First-principles data

ZrTa5B4 (space group Amm2) by PBE → atomic volume 13.1 A^3/atom
Na2Os2O9 (space group No. 148) by r2SCAN → atomic volume 14.9 A^3/atom
Sc2Ir5BeB2 (space group No. 127) by PBE → atomic volume 12.9 A^3/atom
Cs2HgFeF6 (space group No. 225) by r²SCAN+U → atomic volume 18.6 A^3/atom
B2 YMg (space group Pm-3m) by PBE → atomic volume 27.5 A^3/atom [observed: volume 27.20 Å³/atom (diffraction)]
YNi4Cd (space group No. 216) by r2SCAN → atomic volume 14.1 A^3/atom
K2TeBr4 (space group P4/mmm) by r2SCAN → atomic volume 37.1 A^3/atom
Dy6O8(O2) (space group No. 12) by r2SCAN → atomic volume 13.2 A^3/atom